Calculated properties

Pb5Se4Te [R-3m], +2% biaxial strain in the (0001) plane, other dimensions held by HISS+SOC → calculated smallest direct gap 0.359 eV, energy relative to the unstrained cell 8.126 meV/atom, mean in-plane stress, positive in tension 2.105 GPa
Sc2In3Ga3N8 [P3m1] by LMBJ → calculated smallest direct gap 1.627 eV
ilmenite-type ZnSiO3 [R-3] by DD-RSH-CAM → calculated smallest direct gap 8.010 eV
Cu3As [Pm-3m] by rev-vdW-DF2 → calculated smallest direct gap 1.031 eV
CsRb2Ir3S6 [Cm], -2% biaxial strain in the (001) plane by vdW-DF → calculated smallest direct gap 1.471 eV
GaMoO4F [P4/nmm], at 12 GPa by HSE → calculated smallest direct gap 4.832 eV
BaSbO3 [R-3] by GW (G₀W₀@r²SCAN) → calculated smallest direct gap 2.957 eV [measured: BaSbO3 (breathing-distorted cubic perovskite, Fm-3m): smallest direct gap = 2.54 eV (powder, 300 K, diffuse reflectance spectroscopy)]
Sn3S2Se4 [Cm] by vdW-DF-C09 → calculated smallest direct gap 0.780 eV
α-SnS [Pnma], at 3 GPa by PBE0-1/3 → calculated smallest direct gap 2.298 eV [measured: SnS (orthorhombic puckered-layer (Pmcn), Pnma) at ambient pressure: smallest direct gap = 1.28 eV (300 K, polarized reflection/transmission)]
InSnS3 [P-31m] by HSE06+D3(BJ) → calculated smallest direct gap 1.922 eV
Ba2TlVO6 [I4/m] by r²SCAN0+SOC (remark: doubtful) → calculated smallest direct gap 3.919 eV
Mg4ZnS2Se3 [Imm2], +1.5% biaxial strain in the (001) plane by LMBJ → calculated smallest direct gap 3.946 eV
Sr2Ag2AsPO8 [Amm2], +1% uniaxial strain along [010] by HSE → calculated smallest direct gap 4.233 eV
C2HgN2 [I-42d], at 1.5 GPa by HSE06+D3(BJ) → calculated smallest direct gap 6.238 eV
MgGeZn2O4 [Pmm2], on the lattice of MgSnZn2O4 by B1WC → calculated smallest direct gap 3.291 eV
KLaO2 [P63/mmc] by PBE0 → calculated smallest direct gap 6.035 eV, shear modulus (Hill average) 33.18 GPa, Young's modulus (Hill average) 85.95 GPa, elastic constant C11 166.0 GPa, elastic constant C12 59.46 GPa, elastic constant C13 25.66 GPa
NaSnIrH6 [P3m1] by DSH+SOC → calculated smallest direct gap 3.099 eV
Ca2In3GaTe8 [Pm], +3.6% biaxial strain in the (010) plane, other dimensions held by HSE → calculated smallest direct gap 1.752 eV, energy relative to the unstrained cell 16.55 meV/atom, mean in-plane stress, positive in tension 1.912 GPa
MgAl2TiO6 [R3], -3.6% uniaxial strain along [0001], other dimensions held by GW (G₀W₀@HSE06) → calculated smallest direct gap 6.368 eV
GeSi2 [Imma], -1% uniaxial strain along [010] by r²SCAN → calculated smallest direct gap 1.154 eV
LaAlTe2 [Pm], -2.4% uniaxial strain along [001] by GGA-PBEsol → calculated smallest direct gap 0.475 eV
tellurium disulfide [R-3m], +3.6% uniaxial strain along [11-20] by r²SCAN-L (remark: doubtful: the gap is so narrow that the bands may be crossed or inverted) → calculated smallest direct gap 0.581 eV
delafossite LaCuO2, +2.4% biaxial strain in the (0001) plane by GGA-PBEsol → calculated smallest direct gap 2.230 eV
MgCd2AsClI2 [Pm] by AM05 → calculated smallest direct gap 1.058 eV
germylrubidium [R3m] by LDA → calculated smallest direct gap 1.309 eV
SrCaBi4O8 [Cm] by rVV10 → calculated smallest direct gap 2.470 eV
Rb2H2Te [C2/c] by TASK → calculated smallest direct gap 5.494 eV
AsAt3 [R-3] by GGA-PBEsol → calculated smallest direct gap 1.718 eV
RbKH2Cl4 [I422] by HSE → calculated smallest direct gap 6.780 eV
GaAl2N3 [I-4m2], at 1.5 GPa by r²SCAN → calculated smallest direct gap 3.845 eV [measured: GaAl2N3 (alloy, P63mc): band gap = 4.87 eV (film, optical transmittance and reflectance)]
hexagonal InGaO3 [P63/mmc], -0.8% biaxial strain in the (11-20) plane by HSE → calculated smallest direct gap 3.543 eV [measured: unstrained InGaO3 (β-Ga2O3 type, C2/m): band gap = 3.3 eV (approximate)]
MgCdZnSe3 [Imm2] by GGA-PBEsol → calculated smallest direct gap 1.236 eV